Calculated properties

Formula; Symmetry; System; Method; Volume per atom [Å³ per atom]; experimental value
NpP (neptunium monophosphide); P-6m2, hexagonal; -; PBEsol; 21.2; -
RhV; Cmmm, orthorhombic; [010] axis strained uniaxially by -2.25%; PBEsol; 13.1; unstrained RhV (P4/mmm): volume = 13.58 Å³/atom (diffraction)